Simulation summary

| Compound | Symmetry | System | lab value | Method | Result |
|---|---|---|---|---|---|
| Ga4ScAlN6 | Cm, monoclinic | -2.4% uniaxial strain along [001] | - | r2SCAN | lattice constant a 11.86 Å; lattice constant b 3.239 Å; lattice constant c 7.449 Å; density 5.200 g/cm³; mean distance to the nearest neighbour 1.930 Å; shortest distance from Al to its first shell of neighbours 1.872 Å |
| YRu3Si2 | P6/mmm, hexagonal | - | - | PBEsol | lattice constant a 5.491 Å; lattice constant c 3.611 Å; density 7.893 g/cm³; mean distance to the nearest neighbour 2.531 Å; shortest distance from Si to its first shell of neighbours 2.403 Å; longest distance from Si to its first shell of neighbours 2.403 Å |
| Si4GeSn3 | R3m, rhombohedral | +1.6% biaxial strain in the (0001) plane | - | PBEsol | lattice constant a 4.189 Å; lattice constant c 40.85 Å; density 4.343 g/cm³; mean distance to the nearest neighbour 2.502 Å; shortest distance from Si to its first shell of neighbours 2.352 Å; longest distance from Si to its first shell of neighbours 2.588 Å |
| Nd2Mn6Rh6P7 | P-1, triclinic | - | - | PBE | lattice constant a 3.736 Å; lattice constant b 9.565 Å; lattice constant c 9.575 Å |
| TaW4Nb3 | Cmmm | - | - | r2SCAN | lattice constant a 3.218 Å; lattice constant b 4.571 Å; lattice constant c 18.32 Å; density 14.72 g/cm³; mean distance to the nearest neighbour 2.751 Å; shortest distance from Ta to its first shell of neighbours 2.795 Å |
| PbGeCSi | P3m1, trigonal | -2.4% biaxial strain in the (0001) plane | - | PBEsol | lattice constant a 3.727 Å; lattice constant c 12.64 Å; density 6.987 g/cm³; mean distance to the nearest neighbour 2.198 Å; shortest distance from C to its first shell of neighbours 1.873 Å; longest distance from C to its first shell of neighbours 2.287 Å |
| GeSiO4 | I41md, tetragonal | -1% biaxial strain in the (001) plane | - | PBEsol | lattice constant a 6.035 Å; lattice constant c 5.609 Å; density 5.355 g/cm³; mean distance to the nearest neighbour 1.790 Å; shortest distance from Ge to its first shell of neighbours 1.857 Å; longest distance from Ge to its first shell of neighbours 1.883 Å |
| BaPb2C2O6F2 | R-3m, rhombohedral | -0.75% biaxial strain in the (10-10) plane | unstrained BaPb2C2O6F2 (R-3m): a = 5.186, c = 23.488 Å (293 K, diffraction) | rev-vdW-DF2 | lattice constant a 5.212 Å; lattice constant c 23.06 Å; density 6.561 g/cm³; mean distance to the nearest neighbour 1.710 Å; shortest distance from C to its first shell of neighbours 1.298 Å; longest distance from C to its first shell of neighbours 1.300 Å |
| MoN | P63/mmc, hexagonal | - | MoN (hexagonal): density = 9.18 g/cm³ (theoretical density) | PBE | lattice constant a 2.859 Å; lattice constant c 11.40 Å; density 9.049 g/cm³; mean distance to the nearest neighbour 2.165 Å; shortest distance from Mo to its first shell of neighbours 2.149 Å; longest distance from Mo to its first shell of neighbours 2.213 Å |
| Co2Cu3 | R-3m, rhombohedral | +3% biaxial strain in the (0001) plane | - | PBEsol | lattice constant a 2.544 Å; lattice constant c 30.49 Å; density 8.989 g/cm³; mean distance to the nearest neighbour 2.501 Å; shortest distance from Cu to its first shell of neighbours 2.500 Å; longest distance from Cu to its first shell of neighbours 2.544 Å |
| CdHgTe2 | R3m, rhombohedral | -1.5% uniaxial strain along [1-100] | - | PBEsol | lattice constant a 4.561 Å; lattice constant c 45.15 Å; density 6.884 g/cm³; mean distance to the nearest neighbour 2.809 Å; shortest distance from Hg to its first shell of neighbours 2.812 Å; longest distance from Hg to its first shell of neighbours 2.822 Å |
| GeBiSbSe4 | I-4m2, tetragonal | - | - | PBEsol | lattice constant a 5.711 Å; lattice constant c 11.29 Å; density 6.486 g/cm³; mean distance to the nearest neighbour 2.801 Å |
| ZrTiCo2Si4 | Pm, monoclinic | +3% biaxial strain in the (100) plane | - | PBEsol | lattice constant a 4.890 Å; lattice constant b 3.869 Å; lattice constant c 5.820 Å; density 5.570 g/cm³; mean distance to the nearest neighbour 2.437 Å; shortest distance from Co to its first shell of neighbours 2.374 Å |
| Y3Sc2Al2N7 | R3m | - | - | PBE | lattice constant a 3.250 Å; lattice constant c 55.16 Å; density 5.021 g/cm³; mean distance to the nearest neighbour 2.266 Å; shortest distance from Y to its first shell of neighbours 2.366 Å; longest distance from Y to its first shell of neighbours 2.379 Å |
| MnFePtCo9 | P3m1, trigonal | -1% biaxial strain in the (0001) plane | - | PBE | lattice constant a 5.031 Å; lattice constant c 6.265 Å; density 10.11 g/cm³; mean distance to the nearest neighbour 2.500 Å; shortest distance from Pt to its first shell of neighbours 2.516 Å; longest distance from Pt to its first shell of neighbours 2.570 Å |
| Nd2Sc2Mn4Ge7 | Fmm2 | - | - | PBE | lattice constant a 5.465 Å; lattice constant b 19.74 Å; lattice constant c 19.68 Å |
| alpha-Hf | - | - | a = 3.188, c = 5.044 Å (hcp (A3), 293 K), density = 13.3 g/cm³ (hcp, 298 K) | r2SCAN | lattice constant a 3.195 Å; lattice constant c 5.030 Å; density 13.33 g/cm³; mean distance to the nearest neighbour 3.119 Å; shortest distance from Hf to another atom 3.119 Å |
| LaY | P-6m2, hexagonal | at 4 GPa | - | LDA | lattice constant a 3.443 Å; lattice constant c 5.584 Å; density 6.599 g/cm³; mean distance to the nearest neighbour 3.427 Å; shortest distance from Y to its first shell of neighbours 3.427 Å; longest distance from Y to its first shell of neighbours 3.443 Å |
| Ge3Si | P-6m2, hexagonal | - | - | PBEsol | lattice constant a 3.966 Å; lattice constant c 13.01 Å; density 4.610 g/cm³; mean distance to the nearest neighbour 2.418 Å |
| SnSi2O6 | C222, orthorhombic | at 5 GPa | - | PBE | lattice constant a 5.193 Å; lattice constant b 9.198 Å; lattice constant c 5.859 Å; density 3.215 g/cm³; mean distance to the nearest neighbour 1.647 Å; shortest distance from Sn to its first shell of neighbours 1.933 Å |
| Na3SbAs2Cl2 | Fmm2 | at 6 GPa | - | PBEsol | lattice constant a 8.884 Å; lattice constant b 11.22 Å; lattice constant c 6.479 Å; density 4.231 g/cm³; mean distance to the nearest neighbour 2.747 Å; shortest distance from Na to its first shell of neighbours 2.746 Å |
| Cd2B2O5 | P-1, triclinic | +0.5% biaxial strain in the (010) plane | Cd2B2O5 (P-1): a = 3.449, b = 6.36, c = 9.95 Å (X-ray structure determination, on the paper's own axes) | PBE | lattice constant a 3.542 Å; lattice constant b 6.435 Å; lattice constant c 10.12 Å; density 4.893 g/cm³; mean distance to the nearest neighbour 1.568 Å; shortest distance from Cd to its first shell of neighbours 2.232 Å |
| Sm2PtNiP2 | Pmc21, orthorhombic | - | - | PBE | lattice constant a 4.016 Å; lattice constant b 8.106 Å; lattice constant c 6.994 Å |
| Cu3PSb | P-6m2, hexagonal | at 5 GPa | - | PBEsol | lattice constant a 3.895 Å; lattice constant c 6.663 Å; density 6.512 g/cm³; mean distance to the nearest neighbour 2.238 Å; shortest distance from P to its first shell of neighbours 2.130 Å; longest distance from P to its first shell of neighbours 2.249 Å |